Computed values

1. SrBaAsI (R3m), +1.6% (11-20) biaxial strain, out-of-plane dimension fixed: MACE-MPA-0 (machine-learned potential) E(ε) − E(0) 2.755 meV per atom, average in-plane normal stress (+ tensile, − compressive) 0.625 GPa
2. WAlO4 (C2/m): DFT (r2SCAN) lattice constant a 9.123 angstrom, b-axis lattice constant 5.730 angstrom, c 4.565 angstrom, crystallographic density D$_{x}$ 7.655 g/cm3, mean NN distance 1.897 angstrom, lattice parameter β (conventional cell) 92.31 degrees; vs observed: a = 9.069, b = 5.705, c = 4.541 Å (X-ray diffraction, on the paper's own axes), density 7.69 g/cm³ (single crystal)
3. Sc$_{3}$LuLa$_{4}$O$_{12}$ (P-1): DFT (r2SCAN) atomic volume 14 Å³ per atom
4. Ga$_{3}$VZr$_{2}$ (R-3m): DFT-PBEsol atomic volume 17 Å³ per atom
5. Mg$_{2}$SeTe (I-42d), P = 4.5 GPa: DD-RSH-CAM calculated band-gap energy 4.1 eV
6. B$_{2}$PAs (I-42d): DFT-PBEsol G$_{Hill}$ 144.9 GPa, Hill-averaged Young's modulus 331.6 GPa, C$_{11}$ 310.6 GPa, C$_{12}$ 76.63 GPa, C$_{13}$ 78.08 GPa
7. copper iron sulfide (CuFeS$_{2}$) (C2): PBEsol+DMFT largest screened d-shell local moment in the paramagnetic phase 1.301 Bohr magnetons, largest instantaneous d-electron local moment 2.178 Bohr magnetons, quasiparticle mass enhancement 2.091
8. Mg$_{6}$Ni$_{3}$RhCo$_{2}$ (Immm), (001) plane strained biaxially by -2%: DFT-PBEsol DOS near E$_{F}$ (about ±0.4 eV) 0.866 states/eV per atom, E(ε) − E(0) 8.255 meV per atom, average in-plane normal stress (+ tensile, − compressive) -5.067 GPa
9. Be2HgS4Zn (#111), +1% (001) biaxial strain, out-of-plane dimension fixed: GLLB-SC calculated direct gap E$_{g}$,dir 3.125 eV
10. Ga$_{2}$Mg (P-62m): DFT-PBEsol atomic volume 19 Å³ per atom; vs observed: Ga2Mg (P63/mmc): volume 19.01 Å³/atom (diffraction)
11. PdSrO$_{3}$ (C2/m): PET-OMAD-S (machine-learned potential) atomic volume 13 Å³ per atom
12. AlBP$_{2}$ (Pmn2$_{1}$), uniaxially strained by +2.25% along [100], zero transverse strain: MGGAC calculated band-gap energy 1.3 eV
13. Sc2AlN3 (I4/mmm), +0.75% uniaxial strain along [001]: hybrid DFT (HSE06) calculated band-gap energy 1.3 eV
14. In$_{3}$ZnSr$_{2}$ (Cm): BLYP (remark: doubtful: it includes the strain energy of another functional's geometry) enthalpy of formation -0.4 eV atom⁻¹
15. K2SeSO8 (P1): PBE0 (remark: doubtful: it relaxed to a cell whose proportions differ from the given one's by over 8%) atomic volume 17 Å³ per atom
16. YAuSe2 (R-3m): DFT (r2SCAN) enthalpy of formation -1.3 eV atom⁻¹